Simulation summary

Task: estimate the r2SCAN+rVV10 result for marcasite-type osmium diantimonide (spin polarisation off).
Answer: atomic volume 21.4 Å^3/atom
Experiment gives OsSb2 (Pnnm) a volume of 21.24 Å³/atom (298 K, diffraction).

Task: estimate the DFT-HSE06 result for Sb2OF4 (space group No. 44).
Answer: calculated direct band gap 5.62 eV

Task: estimate the DFT-r2SCAN result for gamma-MnS (space group P63mc).
Answer: conduction-band effective mass 2.00 m_0

Q: What does DFT-HSE06 give for stannite Cu2HgSiTe4 (space group I-42m)?
A: The calculated band gap is 0.85 eV.

Task: estimate the DFT-HSE06 result for CsAlTe2 (space group No. 122).
Answer: atomic volume 40.3 Å^3/atom

Q: What does derived from r2SCAN+U and from harmonic phonons (PBEsol) give for Li2FeIO6 (space group No. 148)?
A: The volumetric heat capacity at 298 K (PBEsol, harmonic approximation) is 3.19 MJ/(m³·K).

Task: estimate the r2SCAN+rVV10 result for cadmium tin arsenide (CdSnAs2) (space group No. 166).
Answer: formation energy per atom -0.05 eV per atom
Measurements on CdSnAs2 (I-42d) find a formation enthalpy of -60.7 kJ/mol.

Q: What does r2SCAN+rVV10 give for Mg3Si2Te6 (space group No. 163)?
A: The atomic volume is 28.7 Å^3/atom.

Task: estimate the r2SCAN+rVV10 result for lead sulfide (PbS) (space group No. 62).
Answer: mass density 7.61 g/cm^3 and E_coh 3.75 eV per atom
In the lab, PbS (Fm-3m) shows a cohesive energy of 574.2 kJ/mol, or 2.976 eV per atom (298.15 K, atomisation enthalpy at 298 K). In the lab, PbS (cubic, Fm-3m) shows a density of 7.6 g/cm³ (298 K).

Task: estimate the r2SCAN+rVV10 result for RbTlO2 (space group No. 166).
Answer: mass density 8.05 g/cm^3, energy above the lowest-energy combination of other phases -82 meV per atom and E_coh 3.39 eV per atom

Q: What does a learned potential, which relaxed it where DFT didn't give for Mg2Pd5CdBi2 (space group No. 160)?
A: The volume after relaxation with a machine-learning potential only is 17.41 Å^3/atom, the E_form (relaxed and evaluated with an ML potential) is -0.487 eV per atom and the energy relative to competing phases after MLIP-only relaxation is 43 meV per atom.

Task: estimate the phonons alone in PBEsol, at 300 K result for YAl2Si2 (space group No. 164).
Answer: electron MFP at 300 K 12.4 nm

Q: What does DFT-r2SCAN give for silver thiophosphate (Ag3PS4) (space group No. 8)?
A: The calculated direct band gap is 1.74 eV.
When Ag3PS4 (Pmn21) is measured, the band gap is 2.43 eV (powder, diffuse reflectance).

Q: What does DFT-r2SCAN give for NaTiON (space group No. 59) (spin polarisation off)?
A: The atomic volume is 12.8 Å^3/atom.

Task: estimate the DFT-r2SCAN result for BN (space group P63/mmc).
Answer: magnetization M 0.00 μB per atom

Q: What does HSE06+D3 give for Na2ZnS2 (space group No. 72)?
A: The atomic volume is 19.7 Å^3/atom.